DFT results

Compound, Space group, System, Theory, Result, experimental value
copper diphosphide (CuP2), P21/c, temperature: 300, "Boltzmann equation in PET-MAD, on a structure that the potential relaxed and DFT didn't", "off-diagonal share of the lattice thermal conductivity at 300 K in an MLIP-based BTE calculation 8.00 %; MLIP-BTE ratio of four-phonon to total scattering for heat-conducting modes at T = 300 K 21.0 %; cutoff MFP giving half of the total lattice thermal conductivity at 300 K by the BTE with a machine-learned force field 32.0 nm; aa component of the lattice thermal conductivity tensor at 300 K (phonon Boltzmann equation, ML interatomic potential) 2.76 W m-1 K-1; lattice thermal conductivity along the b axis at 300 K from the Boltzmann transport equation with a machine-learning potential 2.13 W m-1 K-1; lattice thermal conductivity along [001] at 300 K obtained by solving the BTE with MLIP force constants 2.63 W m-1 K-1", "thermal conductivity = 4.66 W/(m K) (single crystal, in the basal plane, 300 K, less the electrons' part, steady-state comparative method), thermal conductivity = 3.57 W/(m K) (single crystal, along a, 300 K, less the electrons' part, steady-state comparative method)"
As3CoFeTiWZn, R3m, temperature: 300, "Boltzmann equation in PET-MAD, on a structure that the potential relaxed and DFT didn't", "off-diagonal share of the lattice thermal conductivity at 300 K in an MLIP-based BTE calculation 1.37 %; MLIP-BTE ratio of four-phonon to total scattering for heat-conducting modes at T = 300 K 3.9 %; cutoff MFP giving half of the total lattice thermal conductivity at 300 K by the BTE with a machine-learned force field 61.2 nm; aa component of the lattice thermal conductivity tensor at 300 K (phonon Boltzmann equation, ML interatomic potential) 9.54 W m-1 K-1; lattice thermal conductivity along the b axis at 300 K from the Boltzmann transport equation with a machine-learning potential 9.54 W m-1 K-1; lattice thermal conductivity along [001] at 300 K obtained by solving the BTE with MLIP force constants 4.65 W m-1 K-1", -
YBO3, Cmcm, temperature: 300, "Boltzmann equation in PET-MAD, on a structure that the potential relaxed and DFT didn't", "off-diagonal share of the lattice thermal conductivity at 300 K in an MLIP-based BTE calculation 5.42 %; MLIP-BTE ratio of four-phonon to total scattering for heat-conducting modes at T = 300 K 4.4 %; cutoff MFP giving half of the total lattice thermal conductivity at 300 K by the BTE with a machine-learned force field 40.4 nm; aa component of the lattice thermal conductivity tensor at 300 K (phonon Boltzmann equation, ML interatomic potential) 5.79 W m-1 K-1; lattice thermal conductivity along the b axis at 300 K from the Boltzmann transport equation with a machine-learning potential 6.52 W m-1 K-1; lattice thermal conductivity along [001] at 300 K obtained by solving the BTE with MLIP force constants 7.38 W m-1 K-1", -
nickel(II) aluminate (NiAl2O4), Imma, temperature: 300, "Boltzmann equation in PET-OMat, on a structure that the potential relaxed and DFT didn't", "off-diagonal share of the lattice thermal conductivity at 300 K in an MLIP-based BTE calculation 1.51 %; MLIP-BTE ratio of four-phonon to total scattering for heat-conducting modes at T = 300 K 2.5 %; cutoff MFP giving half of the total lattice thermal conductivity at 300 K by the BTE with a machine-learned force field 125.7 nm; aa component of the lattice thermal conductivity tensor at 300 K (phonon Boltzmann equation, ML interatomic potential) 32.59 W m-1 K-1; lattice thermal conductivity along the b axis at 300 K from the Boltzmann transport equation with a machine-learning potential 31.66 W m-1 K-1; lattice thermal conductivity along [001] at 300 K obtained by solving the BTE with MLIP force constants 32.97 W m-1 K-1", -
Cs2YReN4, Pmn21, temperature: 300, "Boltzmann equation in PET-MAD, on a structure that the potential relaxed and DFT didn't", "off-diagonal share of the lattice thermal conductivity at 300 K in an MLIP-based BTE calculation 28.90 %; MLIP-BTE ratio of four-phonon to total scattering for heat-conducting modes at T = 300 K 14.2 %; cutoff MFP giving half of the total lattice thermal conductivity at 300 K by the BTE with a machine-learned force field 7.5 nm; aa component of the lattice thermal conductivity tensor at 300 K (phonon Boltzmann equation, ML interatomic potential) 1.08 W m-1 K-1; lattice thermal conductivity along the b axis at 300 K from the Boltzmann transport equation with a machine-learning potential 0.80 W m-1 K-1; lattice thermal conductivity along [001] at 300 K obtained by solving the BTE with MLIP force constants 1.03 W m-1 K-1", -
KBa4Mg2Re2H15, P-3m1, temperature: 300, "Boltzmann equation in PET-MAD, on a structure that the potential relaxed and DFT didn't", "off-diagonal share of the lattice thermal conductivity at 300 K in an MLIP-based BTE calculation 7.40 %; MLIP-BTE ratio of four-phonon to total scattering for heat-conducting modes at T = 300 K 10.2 %; cutoff MFP giving half of the total lattice thermal conductivity at 300 K by the BTE with a machine-learned force field 20.6 nm; aa component of the lattice thermal conductivity tensor at 300 K (phonon Boltzmann equation, ML interatomic potential) 2.71 W m-1 K-1; lattice thermal conductivity along the b axis at 300 K from the Boltzmann transport equation with a machine-learning potential 2.71 W m-1 K-1; lattice thermal conductivity along [001] at 300 K obtained by solving the BTE with MLIP force constants 1.82 W m-1 K-1", -
MgSSeZn, P3m1, temperature: 300, "Boltzmann equation in PET-MAD, on a structure that the potential relaxed and DFT didn't", "off-diagonal share of the lattice thermal conductivity at 300 K in an MLIP-based BTE calculation 1.00 %; MLIP-BTE ratio of four-phonon to total scattering for heat-conducting modes at T = 300 K 11.0 %; cutoff MFP giving half of the total lattice thermal conductivity at 300 K by the BTE with a machine-learned force field 63.3 nm; aa component of the lattice thermal conductivity tensor at 300 K (phonon Boltzmann equation, ML interatomic potential) 16.97 W m-1 K-1; lattice thermal conductivity along the b axis at 300 K from the Boltzmann transport equation with a machine-learning potential 16.97 W m-1 K-1; lattice thermal conductivity along [001] at 300 K obtained by solving the BTE with MLIP force constants 7.58 W m-1 K-1", -
lithium iridium germanide (LiIrGe), I4mm, temperature: 300, "Boltzmann equation in PET-MAD, on a structure that the potential relaxed and DFT didn't", "off-diagonal share of the lattice thermal conductivity at 300 K in an MLIP-based BTE calculation 1.01 %; MLIP-BTE ratio of four-phonon to total scattering for heat-conducting modes at T = 300 K 4.4 %; cutoff MFP giving half of the total lattice thermal conductivity at 300 K by the BTE with a machine-learned force field 16.0 nm; aa component of the lattice thermal conductivity tensor at 300 K (phonon Boltzmann equation, ML interatomic potential) 5.88 W m-1 K-1; lattice thermal conductivity along the b axis at 300 K from the Boltzmann transport equation with a machine-learning potential 5.88 W m-1 K-1; lattice thermal conductivity along [001] at 300 K obtained by solving the BTE with MLIP force constants 5.67 W m-1 K-1", -
LiZnAs, F-43m, temperature: 300, "Boltzmann equation in PET-MAD, on a structure that the potential relaxed and DFT didn't", "off-diagonal share of the lattice thermal conductivity at 300 K in an MLIP-based BTE calculation 1.01 %; MLIP-BTE ratio of four-phonon to total scattering for heat-conducting modes at T = 300 K 8.9 %; cutoff MFP giving half of the total lattice thermal conductivity at 300 K by the BTE with a machine-learned force field 31.0 nm; aa component of the lattice thermal conductivity tensor at 300 K (phonon Boltzmann equation, ML interatomic potential) 6.55 W m-1 K-1; lattice thermal conductivity along the b axis at 300 K from the Boltzmann transport equation with a machine-learning potential 6.55 W m-1 K-1; lattice thermal conductivity along [001] at 300 K obtained by solving the BTE with MLIP force constants 6.55 W m-1 K-1", -
P2SnTeZn2, I-4m2, temperature: 300, "Boltzmann equation in PET-MAD, on a structure that the potential relaxed and DFT didn't", "off-diagonal share of the lattice thermal conductivity at 300 K in an MLIP-based BTE calculation 0.00 %; MLIP-BTE ratio of four-phonon to total scattering for heat-conducting modes at T = 300 K 15.0 %; cutoff MFP giving half of the total lattice thermal conductivity at 300 K by the BTE with a machine-learned force field 252.5 nm; aa component of the lattice thermal conductivity tensor at 300 K (phonon Boltzmann equation, ML interatomic potential) 23.45 W m-1 K-1; lattice thermal conductivity along the b axis at 300 K from the Boltzmann transport equation with a machine-learning potential 23.45 W m-1 K-1; lattice thermal conductivity along [001] at 300 K obtained by solving the BTE with MLIP force constants 13.99 W m-1 K-1", -
magnesium vanadium oxide (MgVO3), Cmcm, temperature: 300, "Boltzmann equation in PET-OMat, on a structure that the potential relaxed and DFT didn't", "off-diagonal share of the lattice thermal conductivity at 300 K in an MLIP-based BTE calculation 2.90 %; MLIP-BTE ratio of four-phonon to total scattering for heat-conducting modes at T = 300 K 20.0 %; cutoff MFP giving half of the total lattice thermal conductivity at 300 K by the BTE with a machine-learned force field 48.3 nm; aa component of the lattice thermal conductivity tensor at 300 K (phonon Boltzmann equation, ML interatomic potential) 10.81 W m-1 K-1; lattice thermal conductivity along the b axis at 300 K from the Boltzmann transport equation with a machine-learning potential 10.65 W m-1 K-1; lattice thermal conductivity along [001] at 300 K obtained by solving the BTE with MLIP force constants 10.99 W m-1 K-1", -
AgAuSiTe3, Cc, temperature: 300, "Boltzmann equation in PET-MAD, on a structure that the potential relaxed and DFT didn't", "off-diagonal share of the lattice thermal conductivity at 300 K in an MLIP-based BTE calculation 24.21 %; MLIP-BTE ratio of four-phonon to total scattering for heat-conducting modes at T = 300 K 24.0 %; cutoff MFP giving half of the total lattice thermal conductivity at 300 K by the BTE with a machine-learned force field 13.0 nm; aa component of the lattice thermal conductivity tensor at 300 K (phonon Boltzmann equation, ML interatomic potential) 0.34 W m-1 K-1; lattice thermal conductivity along the b axis at 300 K from the Boltzmann transport equation with a machine-learning potential 0.40 W m-1 K-1; lattice thermal conductivity along [001] at 300 K obtained by solving the BTE with MLIP force constants 0.56 W m-1 K-1", -
lanthanum metaborate (LaB3O6), C2/c, temperature: 300, "Boltzmann equation in PET-MAD, on a structure that the potential relaxed and DFT didn't", "off-diagonal share of the lattice thermal conductivity at 300 K in an MLIP-based BTE calculation 10.10 %; MLIP-BTE ratio of four-phonon to total scattering for heat-conducting modes at T = 300 K 11.6 %; cutoff MFP giving half of the total lattice thermal conductivity at 300 K by the BTE with a machine-learned force field 6.8 nm; aa component of the lattice thermal conductivity tensor at 300 K (phonon Boltzmann equation, ML interatomic potential) 5.83 W m-1 K-1; lattice thermal conductivity along the b axis at 300 K from the Boltzmann transport equation with a machine-learning potential 2.22 W m-1 K-1; lattice thermal conductivity along [001] at 300 K obtained by solving the BTE with MLIP force constants 2.74 W m-1 K-1", -
lithium iron dioxide (LiFeO2), I-42d, temperature: 300, "Boltzmann equation in PET-OMat, on a structure that the potential relaxed and DFT didn't", "off-diagonal share of the lattice thermal conductivity at 300 K in an MLIP-based BTE calculation 1.24 %; MLIP-BTE ratio of four-phonon to total scattering for heat-conducting modes at T = 300 K 5.3 %; cutoff MFP giving half of the total lattice thermal conductivity at 300 K by the BTE with a machine-learned force field 41.6 nm; aa component of the lattice thermal conductivity tensor at 300 K (phonon Boltzmann equation, ML interatomic potential) 14.35 W m-1 K-1; lattice thermal conductivity along the b axis at 300 K from the Boltzmann transport equation with a machine-learning potential 14.35 W m-1 K-1; lattice thermal conductivity along [001] at 300 K obtained by solving the BTE with MLIP force constants 18.85 W m-1 K-1", -
hafnium(IV) oxide (HfO2), I41/amd, "temperature: 300, grain: 20", "Boltzmann equation in PET-MAD, on a structure that the potential relaxed and DFT didn't", "off-diagonal share of the lattice thermal conductivity at 300 K in an MLIP-based BTE calculation 2.33 %; MLIP-BTE ratio of four-phonon to total scattering for heat-conducting modes at T = 300 K 9.2 %; cutoff MFP giving half of the total lattice thermal conductivity at 300 K by the BTE with a machine-learned force field 29.8 nm; aa component of the lattice thermal conductivity tensor at 300 K (phonon Boltzmann equation, ML interatomic potential) 16.26 W m-1 K-1; lattice thermal conductivity along the b axis at 300 K from the Boltzmann transport equation with a machine-learning potential 16.26 W m-1 K-1; lattice thermal conductivity along [001] at 300 K obtained by solving the BTE with MLIP force constants 7.81 W m-1 K-1", "HfO2 (phase not stated): thermal conductivity = 1.67 W/(m K) (311 K), thermal conductivity = 1.14 W/(m K) (298 to 698 K)"
yttrium orthoarsenate (YAsO4), I41/amd, temperature: 300, "Boltzmann equation in PET-MAD, on a structure that the potential relaxed and DFT didn't", "off-diagonal share of the lattice thermal conductivity at 300 K in an MLIP-based BTE calculation 2.81 %; MLIP-BTE ratio of four-phonon to total scattering for heat-conducting modes at T = 300 K 6.1 %; cutoff MFP giving half of the total lattice thermal conductivity at 300 K by the BTE with a machine-learned force field 36.3 nm; aa component of the lattice thermal conductivity tensor at 300 K (phonon Boltzmann equation, ML interatomic potential) 10.73 W m-1 K-1; lattice thermal conductivity along the b axis at 300 K from the Boltzmann transport equation with a machine-learning potential 10.73 W m-1 K-1; lattice thermal conductivity along [001] at 300 K obtained by solving the BTE with MLIP force constants 19.99 W m-1 K-1", -
lithium vanadium ruthenium germanide (LiVRuGe), F-43m, temperature: 300, "Boltzmann equation in PET-MAD, on a structure that the potential relaxed and DFT didn't", "off-diagonal share of the lattice thermal conductivity at 300 K in an MLIP-based BTE calculation 1.24 %; MLIP-BTE ratio of four-phonon to total scattering for heat-conducting modes at T = 300 K 7.9 %; cutoff MFP giving half of the total lattice thermal conductivity at 300 K by the BTE with a machine-learned force field 41.3 nm; aa component of the lattice thermal conductivity tensor at 300 K (phonon Boltzmann equation, ML interatomic potential) 18.55 W m-1 K-1; lattice thermal conductivity along the b axis at 300 K from the Boltzmann transport equation with a machine-learning potential 18.55 W m-1 K-1; lattice thermal conductivity along [001] at 300 K obtained by solving the BTE with MLIP force constants 18.55 W m-1 K-1", -
trisodium orthovanadate (Na3VO4), Pmn21, temperature: 300, "Boltzmann equation in PET-MAD, on a structure that the potential relaxed and DFT didn't", "off-diagonal share of the lattice thermal conductivity at 300 K in an MLIP-based BTE calculation 14.02 %; MLIP-BTE ratio of four-phonon to total scattering for heat-conducting modes at T = 300 K 18.9 %; cutoff MFP giving half of the total lattice thermal conductivity at 300 K by the BTE with a machine-learned force field 15.9 nm; aa component of the lattice thermal conductivity tensor at 300 K (phonon Boltzmann equation, ML interatomic potential) 3.46 W m-1 K-1; lattice thermal conductivity along the b axis at 300 K from the Boltzmann transport equation with a machine-learning potential 2.61 W m-1 K-1; lattice thermal conductivity along [001] at 300 K obtained by solving the BTE with MLIP force constants 3.77 W m-1 K-1", -
gadolinium oxytelluride (Gd2O2Te), I4/mmm, temperature: 300, "Boltzmann equation in PET-OMat, on a structure that the potential relaxed and DFT didn't", "off-diagonal share of the lattice thermal conductivity at 300 K in an MLIP-based BTE calculation 1.43 %; MLIP-BTE ratio of four-phonon to total scattering for heat-conducting modes at T = 300 K 11.5 %; cutoff MFP giving half of the total lattice thermal conductivity at 300 K by the BTE with a machine-learned force field 20.1 nm; aa component of the lattice thermal conductivity tensor at 300 K (phonon Boltzmann equation, ML interatomic potential) 11.62 W m-1 K-1; lattice thermal conductivity along the b axis at 300 K from the Boltzmann transport equation with a machine-learning potential 11.62 W m-1 K-1; lattice thermal conductivity along [001] at 300 K obtained by solving the BTE with MLIP force constants 3.80 W m-1 K-1", -
CdGaPTe, R3m, temperature: 300, "Boltzmann equation in PET-MAD, on a structure that the potential relaxed and DFT didn't", "off-diagonal share of the lattice thermal conductivity at 300 K in an MLIP-based BTE calculation 0.74 %; MLIP-BTE ratio of four-phonon to total scattering for heat-conducting modes at T = 300 K 16.5 %; cutoff MFP giving half of the total lattice thermal conductivity at 300 K by the BTE with a machine-learned force field 67.4 nm; aa component of the lattice thermal conductivity tensor at 300 K (phonon Boltzmann equation, ML interatomic potential) 6.88 W m-1 K-1; lattice thermal conductivity along the b axis at 300 K from the Boltzmann transport equation with a machine-learning potential 6.88 W m-1 K-1; lattice thermal conductivity along [001] at 300 K obtained by solving the BTE with MLIP force constants 3.47 W m-1 K-1", -
CdIn2GeP4, I-4, temperature: 300, "Boltzmann equation in PET-MAD, on a structure that the potential relaxed and DFT didn't", "off-diagonal share of the lattice thermal conductivity at 300 K in an MLIP-based BTE calculation 0.23 %; MLIP-BTE ratio of four-phonon to total scattering for heat-conducting modes at T = 300 K 15.1 %; cutoff MFP giving half of the total lattice thermal conductivity at 300 K by the BTE with a machine-learned force field 361.9 nm; aa component of the lattice thermal conductivity tensor at 300 K (phonon Boltzmann equation, ML interatomic potential) 20.22 W m-1 K-1; lattice thermal conductivity along the b axis at 300 K from the Boltzmann transport equation with a machine-learning potential 20.22 W m-1 K-1; lattice thermal conductivity along [001] at 300 K obtained by solving the BTE with MLIP force constants 17.48 W m-1 K-1", -
MgPd3O6, Cmmm, temperature: 300, "Boltzmann equation in PET-MAD, on a structure that the potential relaxed and DFT didn't", "off-diagonal share of the lattice thermal conductivity at 300 K in an MLIP-based BTE calculation 1.75 %; MLIP-BTE ratio of four-phonon to total scattering for heat-conducting modes at T = 300 K 7.9 %; cutoff MFP giving half of the total lattice thermal conductivity at 300 K by the BTE with a machine-learned force field 74.3 nm; aa component of the lattice thermal conductivity tensor at 300 K (phonon Boltzmann equation, ML interatomic potential) 18.74 W m-1 K-1; lattice thermal conductivity along the b axis at 300 K from the Boltzmann transport equation with a machine-learning potential 12.90 W m-1 K-1; lattice thermal conductivity along [001] at 300 K obtained by solving the BTE with MLIP force constants 23.28 W m-1 K-1", -
sodium yttrium tetrafluoride (NaYF4), I41/amd, temperature: 300, "Boltzmann equation in PET-MAD, on a structure that the potential relaxed and DFT didn't", "off-diagonal share of the lattice thermal conductivity at 300 K in an MLIP-based BTE calculation 19.28 %; MLIP-BTE ratio of four-phonon to total scattering for heat-conducting modes at T = 300 K 10.0 %; cutoff MFP giving half of the total lattice thermal conductivity at 300 K by the BTE with a machine-learned force field 8.0 nm; aa component of the lattice thermal conductivity tensor at 300 K (phonon Boltzmann equation, ML interatomic potential) 3.26 W m-1 K-1; lattice thermal conductivity along the b axis at 300 K from the Boltzmann transport equation with a machine-learning potential 3.26 W m-1 K-1; lattice thermal conductivity along [001] at 300 K obtained by solving the BTE with MLIP force constants 3.19 W m-1 K-1", -
Ga3N3OZn, Pmn21, temperature: 300, "Boltzmann equation in PET-MAD, on a structure that the potential relaxed and DFT didn't", "off-diagonal share of the lattice thermal conductivity at 300 K in an MLIP-based BTE calculation 0.51 %; MLIP-BTE ratio of four-phonon to total scattering for heat-conducting modes at T = 300 K 5.1 %; cutoff MFP giving half of the total lattice thermal conductivity at 300 K by the BTE with a machine-learned force field 272.5 nm; aa component of the lattice thermal conductivity tensor at 300 K (phonon Boltzmann equation, ML interatomic potential) 50.18 W m-1 K-1; lattice thermal conductivity along the b axis at 300 K from the Boltzmann transport equation with a machine-learning potential 50.88 W m-1 K-1; lattice thermal conductivity along [001] at 300 K obtained by solving the BTE with MLIP force constants 52.11 W m-1 K-1", -
CdZnS2, R3m, temperature: 300, "Boltzmann equation in PET-MAD, on a structure that the potential relaxed and DFT didn't", "off-diagonal share of the lattice thermal conductivity at 300 K in an MLIP-based BTE calculation 1.13 %; MLIP-BTE ratio of four-phonon to total scattering for heat-conducting modes at T = 300 K 21.9 %; cutoff MFP giving half of the total lattice thermal conductivity at 300 K by the BTE with a machine-learned force field 83.7 nm; aa component of the lattice thermal conductivity tensor at 300 K (phonon Boltzmann equation, ML interatomic potential) 9.28 W m-1 K-1; lattice thermal conductivity along the b axis at 300 K from the Boltzmann transport equation with a machine-learning potential 9.28 W m-1 K-1; lattice thermal conductivity along [001] at 300 K obtained by solving the BTE with MLIP force constants 8.79 W m-1 K-1", -
In2TeO6, P312, temperature: 300, "Boltzmann equation in PET-MAD, on a structure that the potential relaxed and DFT didn't", "off-diagonal share of the lattice thermal conductivity at 300 K in an MLIP-based BTE calculation 1.83 %; MLIP-BTE ratio of four-phonon to total scattering for heat-conducting modes at T = 300 K 3.8 %; cutoff MFP giving half of the total lattice thermal conductivity at 300 K by the BTE with a machine-learned force field 50.7 nm; aa component of the lattice thermal conductivity tensor at 300 K (phonon Boltzmann equation, ML interatomic potential) 10.11 W m-1 K-1; lattice thermal conductivity along the b axis at 300 K from the Boltzmann transport equation with a machine-learning potential 10.11 W m-1 K-1; lattice thermal conductivity along [001] at 300 K obtained by solving the BTE with MLIP force constants 8.86 W m-1 K-1", -
Cu2AgP6, P21/c, temperature: 300, "Boltzmann equation in PET-MAD, on a structure that the potential relaxed and DFT didn't", "off-diagonal share of the lattice thermal conductivity at 300 K in an MLIP-based BTE calculation 35.00 %; MLIP-BTE ratio of four-phonon to total scattering for heat-conducting modes at T = 300 K 19.0 %; cutoff MFP giving half of the total lattice thermal conductivity at 300 K by the BTE with a machine-learned force field 3.8 nm; aa component of the lattice thermal conductivity tensor at 300 K (phonon Boltzmann equation, ML interatomic potential) 0.75 W m-1 K-1; lattice thermal conductivity along the b axis at 300 K from the Boltzmann transport equation with a machine-learning potential 0.71 W m-1 K-1; lattice thermal conductivity along [001] at 300 K obtained by solving the BTE with MLIP force constants 0.81 W m-1 K-1", -
NiAl2GeO6, R3, temperature: 300, "Boltzmann equation in PET-OMat, on a structure that the potential relaxed and DFT didn't", "off-diagonal share of the lattice thermal conductivity at 300 K in an MLIP-based BTE calculation 2.95 %; cutoff MFP giving half of the total lattice thermal conductivity at 300 K by the BTE with a machine-learned force field 54.3 nm; aa component of the lattice thermal conductivity tensor at 300 K (phonon Boltzmann equation, ML interatomic potential) 13.65 W m-1 K-1; lattice thermal conductivity along the b axis at 300 K from the Boltzmann transport equation with a machine-learning potential 13.65 W m-1 K-1; lattice thermal conductivity along [001] at 300 K obtained by solving the BTE with MLIP force constants 13.85 W m-1 K-1", -
Be3PoTe2, Imm2, temperature: 300, "Boltzmann equation in PET-MAD, on a structure that the potential relaxed and DFT didn't", "off-diagonal share of the lattice thermal conductivity at 300 K in an MLIP-based BTE calculation 0.18 %; MLIP-BTE ratio of four-phonon to total scattering for heat-conducting modes at T = 300 K 10.4 %; cutoff MFP giving half of the total lattice thermal conductivity at 300 K by the BTE with a machine-learned force field 188.4 nm; aa component of the lattice thermal conductivity tensor at 300 K (phonon Boltzmann equation, ML interatomic potential) 40.90 W m-1 K-1; lattice thermal conductivity along the b axis at 300 K from the Boltzmann transport equation with a machine-learning potential 30.93 W m-1 K-1; lattice thermal conductivity along [001] at 300 K obtained by solving the BTE with MLIP force constants 31.82 W m-1 K-1", -
Mg5ZnSb3As, P3m1, temperature: 300, "Boltzmann equation in PET-MAD, on a structure that the potential relaxed and DFT didn't", "off-diagonal share of the lattice thermal conductivity at 300 K in an MLIP-based BTE calculation 32.77 %; MLIP-BTE ratio of four-phonon to total scattering for heat-conducting modes at T = 300 K 12.4 %; cutoff MFP giving half of the total lattice thermal conductivity at 300 K by the BTE with a machine-learned force field 3.9 nm; aa component of the lattice thermal conductivity tensor at 300 K (phonon Boltzmann equation, ML interatomic potential) 0.71 W m-1 K-1; lattice thermal conductivity along the b axis at 300 K from the Boltzmann transport equation with a machine-learning potential 0.71 W m-1 K-1; lattice thermal conductivity along [001] at 300 K obtained by solving the BTE with MLIP force constants 0.67 W m-1 K-1", -
Ba3InLaLu2O9, R3, temperature: 300, "Boltzmann equation in PET-MAD, on a structure that the potential relaxed and DFT didn't", "off-diagonal share of the lattice thermal conductivity at 300 K in an MLIP-based BTE calculation 40.75 %; MLIP-BTE ratio of four-phonon to total scattering for heat-conducting modes at T = 300 K 12.1 %; cutoff MFP giving half of the total lattice thermal conductivity at 300 K by the BTE with a machine-learned force field 6.0 nm; aa component of the lattice thermal conductivity tensor at 300 K (phonon Boltzmann equation, ML interatomic potential) 1.13 W m-1 K-1; lattice thermal conductivity along the b axis at 300 K from the Boltzmann transport equation with a machine-learning potential 1.13 W m-1 K-1; lattice thermal conductivity along [001] at 300 K obtained by solving the BTE with MLIP force constants 1.48 W m-1 K-1", -
CsCu3In6SiTe13, R3, temperature: 300, "Boltzmann equation in PET-MAD, on a structure that the potential relaxed and DFT didn't", "off-diagonal share of the lattice thermal conductivity at 300 K in an MLIP-based BTE calculation 9.00 %; MLIP-BTE ratio of four-phonon to total scattering for heat-conducting modes at T = 300 K 12.0 %; cutoff MFP giving half of the total lattice thermal conductivity at 300 K by the BTE with a machine-learned force field 60.9 nm; aa component of the lattice thermal conductivity tensor at 300 K (phonon Boltzmann equation, ML interatomic potential) 1.00 W m-1 K-1; lattice thermal conductivity along the b axis at 300 K from the Boltzmann transport equation with a machine-learning potential 1.00 W m-1 K-1; lattice thermal conductivity along [001] at 300 K obtained by solving the BTE with MLIP force constants 0.96 W m-1 K-1", -